Formula  Space group  Theory  Remark  Theoretical bandgap [eV]  measured
SiP  P-3m1  HSE  -  1.1  SiP (Cmc21): band gap = 1.71 eV
Mo<sub>2</sub>BiRbO<sub>8</sub>  P2<sub>1</sub>/c  HSE  -  4.1  -
CsNaTcO4  I-4  HSE  -  2.1  -
BiAg<sub>2</sub>LaO<sub>2</sub>S<sub>2</sub>  P4mm  r²SCAN  -  1.0  -
InZn<sub>3</sub>Sb<sub>3</sub>  R-3  HSE  -  0.0  -
Sc<sub>8</sub>CSe<sub>3</sub>S<sub>4</sub>  R-3m  HSE  -  0.0  -
OsZrNa<sub>2</sub>O<sub>6</sub>  Fm-3m  HSE  -  0.0  -
Na3PbIn3O8  R-3m  HSE  -  3.0  -
Pu<sub>4</sub>CdO<sub>12</sub>  C2/m  HSE  -  0.0  -
Nb<sub>2</sub>Tl<sub>4</sub>O<sub>7</sub>  P-3m1  HSE  -  3.0  -
PaYN<sub>2</sub>Te  I4mm  HSE  -  1.9  -
MoLiRbCl<sub>6</sub>  C2  HSE  -  1.6  -
FeWTe2  P3m1  HSE  -  0.3  -
Zr<sub>2</sub>Si<sub>2</sub>TeSe  P4mm  HSE  -  0.0  -
InNbCl6  C2/m  r²SCAN+rVV10  -  1.9  -
Mn<sub>5</sub>Sc<sub>12</sub>C<sub>15</sub>  P-62m  r²SCAN  -  0.0  -
Pt<sub>3</sub>Pd<sub>2</sub>Ti<sub>3</sub>  Immm  r²SCAN  -  0.0  -
Ga<sub>2</sub>Au<sub>2</sub>Mg<sub>2</sub>Sr  R-3m  r²SCAN  -  0.0  -
CrP2O8  C2/c  HSE  -  1.9  -
V<sub>2</sub>LiSe<sub>4</sub>  C2/m  HSE  -  0.0  -
SrZnBi2  I4/mmm  r²SCAN+rVV10  -  0.0  -
C<sub>18</sub>H<sub>20</sub>CoN<sub>4</sub>O<sub>6</sub>  P-1  HSE  -  4.2  -
V<sub>2</sub>TiO<sub>6</sub>  Cm  HSE  -  2.5  -
SrPbTeO6  P-31c  HSE  -  3.3  -
Mn<sub>2</sub>Cu<sub>10</sub>Sb<sub>4</sub>S<sub>13</sub>  I-42m  HSE  -  1.6  -
CuAs<sub>2</sub>O<sub>6</sub>  C2/m  HSE  -  3.6  -
Zr<sub>3</sub>Tm<sub>4</sub>O<sub>12</sub>  P-1  HSE  4f levels left out  5.8  -
Ga<sub>3</sub>MgEu  I-4m2  r²SCAN  -  0.0  -
Sn<sub>2</sub>AsP  R3m  HSE  -  1.0  -
K<sub>4</sub>CaC<sub>3</sub>N<sub>6</sub>  Im-3m  HSE  -  4.9  -
MnSb2S4  C2/m  HSE  -  1.7  MnSb2S4 (phase not stated): band gap = 1.0 eV (600 to 750 K, thermal gap, electrical conductivity)
WBaO<sub>4</sub>  P2<sub>1</sub>/m  HSE  -  3.9  -